Simulation summary

* Hf3O8Zr (C2/m, no. 12), Ti substituting for Hf (site 1 of 2), substitution level 1/12: DD-r2SCANH calculated largest eigenvalue gap in the neighborhood of the Fermi level 5.443 eV, calculated energy separation between the highest filled and lowest empty states 5.443 eV
* GaIn6N7 (R-3, no. 148): HSE06 calculated largest eigenvalue gap in the neighborhood of the Fermi level 1.147 eV, calculated energy separation between the highest filled and lowest empty states 1.147 eV
* LaO6PtSb (P312, no. 149), neutral Sb vacancy, 54 atoms per supercell: r2SCAN+D3(BJ) calculated largest eigenvalue gap in the neighborhood of the Fermi level 1.717 eV, calculated energy separation between the highest filled and lowest empty states 0.067 eV
* CdS2Se10Zn11 (R3, no. 146), far configuration: HISS calculated largest eigenvalue gap in the neighborhood of the Fermi level 2.789 eV, calculated energy separation between the highest filled and lowest empty states 2.789 eV
* BaMg2MnSe4 (Cmcm, no. 63), neutral Se vacancy (next to 3 Mg and 1 Mn), 32 atoms per supercell: r2SCAN calculated largest eigenvalue gap in the neighborhood of the Fermi level 1.289 eV, calculated energy separation between the highest filled and lowest empty states 1.289 eV
* Ba2BiNbO6 (I4/m, no. 87): AM05 calculated largest eigenvalue gap in the neighborhood of the Fermi level 2.234 eV, calculated energy separation between the highest filled and lowest empty states 2.234 eV; vs measured: Ba2BiNbO6 (double perovskite, R-3): band gap = 2.8 eV (film, 300 K, UV-vis-NIR absorption)
* Cs2MnSnTe4 (P-1), Bi substituting for Mn, 1 in 4: LDA (remark: doubtful: the moment doesn't fit the electron count, so bands are partly filled on this k-mesh) calculated largest eigenvalue gap in the neighborhood of the Fermi level 0.424 eV, calculated energy separation between the highest filled and lowest empty states 0.000 eV
* La3O9ScY2 (Cm, no. 8): LDA calculated largest eigenvalue gap in the neighborhood of the Fermi level 3.668 eV, calculated energy separation between the highest filled and lowest empty states 3.668 eV
* Cr2GaKO8 (C2/m, no. 12): GW (G₀W₀@r2SCAN) calculated largest eigenvalue gap in the neighborhood of the Fermi level 4.857 eV, calculated energy separation between the highest filled and lowest empty states 4.857 eV
* Mg4S5Se3Zn4 (P3m1, no. 156), As substituting for Se (site 3 of 3), substitution level 1/9: HSE06 calculated largest eigenvalue gap in the neighborhood of the Fermi level 1.662 eV, calculated energy separation between the highest filled and lowest empty states 0.000 eV, total spin magnetic moment of the cell 1 Bohr magnetons, largest single-site spin moment (m_max) 0.329 Bohr magnetons
* K2Li2SeTe (P4mm, no. 99), neutral Se antisite on the Te site, 48 atoms per supercell: HSE06 calculated largest eigenvalue gap in the neighborhood of the Fermi level 3.215 eV, calculated energy separation between the highest filled and lowest empty states 3.215 eV
* stannite-type CdCu2S4Sn, Ru substituting for Sn, substitution level 1/4: HSE06 calculated largest eigenvalue gap in the neighborhood of the Fermi level 1.281 eV, calculated energy separation between the highest filled and lowest empty states 1.281 eV; vs measured: undoped CdCu2S4Sn (stannite, I-42m): band gap = 1.29 eV (direct)
* Ga2In2O8Sn (P-1, no. 2): evGW0@r2SCAN calculated largest eigenvalue gap in the neighborhood of the Fermi level 3.394 eV, calculated energy separation between the highest filled and lowest empty states 3.394 eV
* BaCaLi2P2 (P-3m1, no. 164): HSE06 calculated largest eigenvalue gap in the neighborhood of the Fermi level 1.360 eV, calculated energy separation between the highest filled and lowest empty states 1.360 eV
* K2NiF4-type Ca2O4Si: HSE06 calculated largest eigenvalue gap in the neighborhood of the Fermi level 6.145 eV, calculated energy separation between the highest filled and lowest empty states 6.145 eV
* Bi4MgO8 (P-1, no. 2), F substituting for O (next to 3 Bi), 6.25% F substitution: LDA calculated largest eigenvalue gap in the neighborhood of the Fermi level 0.815 eV, calculated energy separation between the highest filled and lowest empty states 0.000 eV
* RuAgF6 (P-31c): HSE06 calculated largest eigenvalue gap in the neighborhood of the Fermi level 1.916 eV, calculated energy separation between the highest filled and lowest empty states 1.916 eV, largest single-site spin moment (m_max) 1.898 Bohr magnetons
* GeO (Pca21, no. 29), P substituting for O, substitution level 1/16: LDA calculated largest eigenvalue gap in the neighborhood of the Fermi level 1.062 eV, calculated energy separation between the highest filled and lowest empty states 0.041 eV
* chalcostibite CuSbS2 (Pnma), Pt substituting for Cu, 1 in 8: HSE06 calculated largest eigenvalue gap in the neighborhood of the Fermi level 0.791 eV, calculated energy separation between the highest filled and lowest empty states 0.000 eV; vs measured: CuSbS2 (Pnma): band gap = 1.5 eV (direct, p-type)
* O4SnSr2 (P42/ncm, no. 138): TASK calculated largest eigenvalue gap in the neighborhood of the Fermi level 4.537 eV, calculated energy separation between the highest filled and lowest empty states 4.537 eV; vs measured: O4SnSr2 (Cmce): optical gap = 4.6 eV (roughly, at an unstated temperature, by optical absorption)
* Ca3MgO4 (P4/mmm): PBEsol calculated largest eigenvalue gap in the neighborhood of the Fermi level 3.754 eV, calculated energy separation between the highest filled and lowest empty states 3.754 eV
* Al6As3InP4 (R3m, no. 160): HSE06 calculated largest eigenvalue gap in the neighborhood of the Fermi level 1.854 eV, calculated energy separation between the highest filled and lowest empty states 1.854 eV
* CaMg3O4 (Pmmm, no. 47), N substituting for O (site 2 of 3), substitution level 1/16: HSE06 calculated largest eigenvalue gap in the neighborhood of the Fermi level 2.783 eV, calculated energy separation between the highest filled and lowest empty states 2.405 eV, total spin magnetic moment of the cell 1 Bohr magnetons, largest single-site spin moment (m_max) 0.700 Bohr magnetons
* F6MgMo (P-31c, no. 163), Fe substituting for Mo, substitution level 1/6: r2SCAN+rVV10 calculated largest eigenvalue gap in the neighborhood of the Fermi level 0.703 eV, calculated energy separation between the highest filled and lowest empty states 0.000 eV
* Ag2BeSiTe4 (I-4, no. 82): HSE06 calculated largest eigenvalue gap in the neighborhood of the Fermi level 1.773 eV, calculated energy separation between the highest filled and lowest empty states 1.773 eV
* In5GaP4As2 (P-4m2): HSE06 calculated largest eigenvalue gap in the neighborhood of the Fermi level 1.032 eV, calculated energy separation between the highest filled and lowest empty states 1.032 eV
* Au3Lu3Sb4 (I-43d, no. 220), As substituting for Sb, substitution level 1/16: RS-DDH calculated largest eigenvalue gap in the neighborhood of the Fermi level 0.842 eV, calculated energy separation between the highest filled and lowest empty states 0.842 eV
* Al3As3InSb (P1, no. 1), neutral Sb antisite on the Al site (next to 2 As and 2 Sb), 32 atoms per supercell: r2SCAN calculated largest eigenvalue gap in the neighborhood of the Fermi level 0.783 eV, calculated energy separation between the highest filled and lowest empty states 0.257 eV
* MnNa2NiO4 (P2/m, no. 10): HSE06 calculated largest eigenvalue gap in the neighborhood of the Fermi level 1.673 eV, calculated energy separation between the highest filled and lowest empty states 1.673 eV, largest single-site spin moment (m_max) 3.031 Bohr magnetons
* ilmenite-type O3TiZn, Hf substituting for Zn, 12.5% Hf substitution: HSE06 calculated largest eigenvalue gap in the neighborhood of the Fermi level 3.713 eV, calculated energy separation between the highest filled and lowest empty states 0.366 eV, total spin magnetic moment of the cell 1.996 Bohr magnetons, largest single-site spin moment (m_max) 0.378 Bohr magnetons; vs measured: undoped O3TiZn (R-3): band gap = 3.1 eV
* delafossite AgAlO2 (R-3m, no. 166), Y substituting for Ag, 25% Y substitution: HSE06 calculated largest eigenvalue gap in the neighborhood of the Fermi level 2.135 eV, calculated energy separation between the highest filled and lowest empty states 0.000 eV; vs measured: undoped AgAlO2 (3-layer polytype, R-3m): band gap = 3.2 eV (powder, diffuse reflectance)
* CdCl6Na2Sn (R3, no. 146): HSE06 calculated largest eigenvalue gap in the neighborhood of the Fermi level 3.752 eV, calculated energy separation between the highest filled and lowest empty states 3.752 eV